DFT results

Calculations on KLi2AsS4 [I-42m] with PET-MAD-S 1.6 (machine-learned potential) yield an atomic volume of 22.4 Å³/atom. Calculations on InGa2Sb3 [C222] with DFT (PBEsol) yield an atomic volume of 30.5 Å³/atom. With TASK, we obtain for GeSi2 [I4_1/amd] (+2.4% biaxial strain in the (001) plane) a theoretical VBM–CBM gap of 0.48 eV. Calculations on CeScSi [I4/mmm] with SevenNet-0 (machine-learned potential) yield an atomic volume of 23.8 Å³/atom. As measured, CeScSi (I4/mmm) has a volume of 24.26 Å³/atom (diffraction). Calculations on W2RuPt3Ni2 [Fmmm] with DFT (PBEsol) yield an isotropic aggregate VS of 2.570 km s⁻¹ and a Debye characteristic temperature from elastic data of 357.7 K. Calculations on RuRh4Al5 [P4/mmm] with SevenNet-0 (machine-learned potential) yield a lowest zone-center optical phonon frequency (negative if imaginary) of 60.07 cm-1. Calculations on TaCuIrAl [Pmmm] with DFT (PBEsol) yield a density of states within about 0.2 eV of the Fermi energy of 0.541 states/eV per atom and a Fermi-surface average of vF of 5.366 10⁵ m/s. Calculations on CsNO2 [Cm] with r2SCAN meta-GGA (remark: doubtful) yield a CBM effective mass of 5.80 m0. Calculations on PtFe2 [Fm-3m] with HSE12s yield an atomic volume of 17.5 Å³/atom. Calculations on IrPdCuGa [F-43m] (-1% biaxial strain in the (001) plane) with WC yield a density of states within about 0.2 eV of the Fermi energy of 0.352 states/eV per atom and a Fermi-surface average of vF of 5.653 10⁵ m/s. Calculations on Cu2In [Cmcm] (at 2 GPa) with MS-B86bl yield an atomic volume of 14.6 Å³/atom. Calculations on D03 Fe3Ga [Fm-3m] (+6.75% shear strain between [001] and [110]) with DFT-LDA yield a density of states within about 0.2 eV of the Fermi energy of 0.970 states/eV per atom, a Fermi-surface average of vF of 2.211 10⁵ m/s, a spin polarisation near the Fermi level of -42.75 % and a largest local spin magnetic moment μ_spin of 2.400 Bohr magnetons. In experiments on unstrained Fe3Ga (Fm-3m), the ordered moment is 2.5 μB (for Fe). With RS-DDH, we obtain for Mg2CdSe3 [Cmc2_1] a theoretical VBM–CBM gap of 3.36 eV. With LDA (VWN), we obtain for LuScTi4Co6 [I4/mmm] a density of states within about 0.4 eV of the Fermi energy of 1.095 states/eV per atom and a largest local spin magnetic moment μ_spin of 0.000 Bohr magnetons. With PET-OMAD-S (machine-learned potential), we obtain for NaPt3B [P6/mmm] an atomic volume of 14.6 Å³/atom. In the lab, NaPt3B (P6/mmm) shows a volume of 14.67 Å³/atom (diffraction). With AM05, we obtain for HfTaAg [P4/nmm] a density of states within about 0.2 eV of the Fermi energy of 0.831 states/eV per atom.